Calculations on Cd2Be3S5 (space group I-4m2) with r2SCAN yield a volume of 18 Å³ per atom. With MACE-MPA-0 (machine-learned potential), we obtain for Mn13Fe3 (space group Amm2) a volume of 11 Å³ per atom. With PET-OMat-S+D3(BJ) (machine-learned potential), we obtain for CO2 (space group P42/mnm) (at 0.5 GPa) a volume of 14 Å³ per atom. Experiment gives CO2 (Pa-3) at ambient pressure a volume of 14.82 Å³/atom (150 K, diffraction). Calculations on alpha-CW2 (space group P-3m1) with PBEsol yield a volume of 12 Å³ per atom. Calculations on Li14P2N6O3 (space group P-3) with PBEsol yield a volume of 9 Å³ per atom. Calculations on La2Ag2AlInGa4 (space group Pmm2) with PBEsol yield a volume of 21 Å³ per atom. Calculations on In4SiO8 (space group C2/m) (at 16 GPa) with WC yield a volume of 11 Å³ per atom. Calculations on PdPt3Si4 (space group P-1) with r2SCAN yield a volume of 15 Å³ per atom.